r2SCAN0 predicts that ordered BaSe0.8Te0.2 [I4/m] (on the lattice of Sr5Se4Te) has a calculated smallest direct gap of 3.163 eV.
GW (G0W0 from PBEsol) gives Cd2MgSe2Te [Cm] a calculated band gap of 1.82 eV.
HSE predicts that MgZnO2 [P4/mmm] (+3% uniaxial strain along [110]) has a calculated smallest direct gap of 4.352 eV. Experimentally, MgZnO2 (alloy, P63mc) has a band gap of 4.5 eV (film).
HSE predicts that Li2YLuSeS3 [Pm] has a calculated band gap of 2.76 eV.
PET-OMAD-S (machine-learned potential) gives Ti3Cu2 [I4/mmm] (remark: without LO-TO splitting) a highest zone-center phonon of 283 cm-1.
DFT-LDA predicts that ordered In0.2Ga0.8P [Imm2] has a hole mass (harmonic mean over directions) of 0.188 m_e.
MVS gives CdHgZn2Te4 [Amm2] a hole mass (harmonic mean over directions) of 0.290 m_e.
vdW-DF-cx gives PtS2Cl2 [C2/m] a shear modulus (Hill average) of 24.02 GPa, a Young's modulus (Hill average) of 59.44 GPa and a Poisson's ratio (Hill average) of 0.237.
optB86b-vdW predicts that PbCd4S4Se [R3m] has an electron effective mass of 0.21 m_e.
r²SCAN gives PtIr5 [Cmmm] (-1% biaxial strain in the (001) plane) (remark: without LO-TO splitting) a highest zone-center phonon of 202 cm-1.
DFT-LDA predicts that MgZn3Te4 [P-43m] (+3% biaxial strain in the (110) plane, other dimensions held) has an energy relative to the unstrained cell of 17.02 meV/atom and a mean in-plane stress, positive in tension of 2.912 GPa.
MACE-MPA-0 (machine-learned potential) gives CoIrRuNb [Pmmm] (remark: without LO-TO splitting) a highest zone-center phonon of 200 cm-1.
DFT-LDA predicts that ordered AlP0.5As0.5 [R-3m] has a density of states within about 0.2 eV of the Fermi level of 0.315 states/eV per atom.
MACE-MPA-0 (machine-learned potential) gives CdLi2GeSe2S2 [P1] a bulk modulus of 31 GPa.
GGA-PBEsol predicts that CsKS [P42/mmc] has a lowest optical phonon at the zone centre (negative if imaginary) of 47.27 cm⁻¹, a mean electronic relative permittivity of 3.454 and a long-wavelength refractive index (mean over directions) of 1.858.
DFT-LDA gives ordered Ge0.5Si0.5O2 [Cmmm] (+4.5% shear strain between [001] and [100]) an energy relative to the unstrained cell of 11.92 meV/atom and a shear stress of 10.10 GPa.
HLE17 predicts that BaSbO3 [C2/m] has a calculated band gap of 1.13 eV. Experiment gives BaSbO3 (breathing-distorted cubic perovskite, Fm-3m) a smallest direct gap of 2.54 eV (powder, 300 K, diffuse reflectance spectroscopy).
SCAN+rVV10 predicts that Mg2Bi3As [C2] has a volume of 30.0 Å³/atom.
GGA-PBEsol predicts that Au3Nb [Pmmn] has an elastic Debye temperature of 259.9 K.
HSE gives ordered NaCuSe0.5Te0.5 [P-6m2] a formation energy of -0.70 eV/atom.
HSE gives ZnPb3S3Te [Pm] a calculated band gap of 1.75 eV.
HSE gives Ca2Cu2SiGe [P-6m2] (on the lattice of Ca2Zn2SiGe) (remark: without LO-TO splitting) a highest zone-center phonon of 257 cm-1.
DFT-LDA predicts that CuLa3N [P4/mmm] has a volume of 22.6 Å³/atom.
r2SCAN+rVV10 predicts that Heusler SnCo2Mn (-3% uniaxial strain along [110]) has a calculated band gap of 0.00 eV.